Measurements on Nb3Sb (Pm-3n) find a resistivity of 72 μΩ cm (single crystal, 300 K, four-probe ac). PBEsol gives A15 Nb<sub>3</sub>Sb (remark: doubtful) an intrinsic resistivity at 300 K of 63 uOhm cm.

Experimentally, Ni3Sn2S2 (R-3m) has a volume of 16.19 Å³/atom (diffraction). LDA predicts that shandite Ni<sub>3</sub>Sn<sub>2</sub>S<sub>2</sub> has an atomic volume of 15 Å³/atom.

As measured, Hf2Au (I4/mmm) has a volume of 20.19 Å³/atom (diffraction). LDA predicts that Hf2Au [I4/mmm] has an atomic volume of 19 Å³/atom.

Experimentally, KF (Fm-3m) has a shear modulus of 16 GPa, a Young's modulus of 41 GPa, a C11 of 65.6 GPa (NaCl structure, single crystal, 298 K, adiabatic, ultrasonic), a C12 of 14.6 GPa (NaCl structure, single crystal, 298 K, adiabatic, ultrasonic) and a C44 of 12.32 GPa (single crystal, 300 K). PET-OMAD-S (machine-learned potential) predicts that potassium fluoride (KF) [#225] has a G<sub>H</sub> of 17.92 GPa, an E<sub>VRH</sub> of 45.14 GPa, a C<sub>11</sub> of 66.09 GPa, a C<sub>12</sub> of 13.95 GPa, a C<sub>44</sub> of 13.88 GPa and a maximum phonon frequency at Γ (simulation cell) of 195.6 cm⁻¹.

PBE gives NbGa3 [I4/mmm] (-0.75% biaxial strain in the (001) plane) a density of electronic states g(E) within roughly 0.2 eV on either side of the Fermi level of 0.167 states/eV per atom, an average electron speed at the Fermi level of 3.448 10⁵ m/s, an E(ε) − E(0) of 1.773 meV per atom and a mean biaxial stress (tension positive) of -2.388 GPa.

r2SCAN predicts that V2WCN2 [P3m1, no. 156] has an atomic volume of 9 Å³/atom.

In experiments on unstrained HfRh3 (Pm-3m), the volume is 14.96 Å³/atom (diffraction). r2SCAN predicts that HfRh3 [Pm-3m] (-3.6% biaxial strain in the (001) plane) has an atomic volume of 14 Å³/atom.

PET-OMat-S (machine-learned potential) predicts that MgZnSSe [Pmm2] (+1.6% biaxial strain in the (010) plane) has an atomic volume of 24 Å³/atom.

As measured, unstrained Ag (Fm-3m) has a plasma energy of 9 eV (approximate, Drude plasma energy). PBE gives 3C-silver (+3% [110]/[001] shear strain) a density of electronic states g(E) within roughly 0.2 eV on either side of the Fermi level of 0.261 states/eV per atom, an average electron speed at the Fermi level of 14.18 10⁵ m/s, an unscreened plasma energy averaged over polarisation directions of 9.227 eV and an orientation-averaged ρλ product of 8.359 10⁻¹⁶ Ω m².

PBEsol predicts that AlHfCN [R3m] has a wavenumber of the lowest-lying optical phonon at the Brillouin zone centre (negative if imaginary) of 154.4 cm⁻¹.

PET-OMat-S (machine-learned potential) predicts that AlBP<sub>2</sub> [#115] (ε<sub>biax</sub> = -2.25% in the (110) plane, all other strains zero) has a wavenumber of the lowest-lying optical phonon at the Brillouin zone centre (negative if imaginary) of 189.6 cm⁻¹.

Experiment gives unstrained MgO (Fm-3m) a band gap of 7.8 eV. PBE0@PBE gives periclase (magnesium oxide) (ε<sub>biax</sub> = +2% in the (110) plane, all other strains zero) a computed E<sub>g</sub> of 6.7 eV.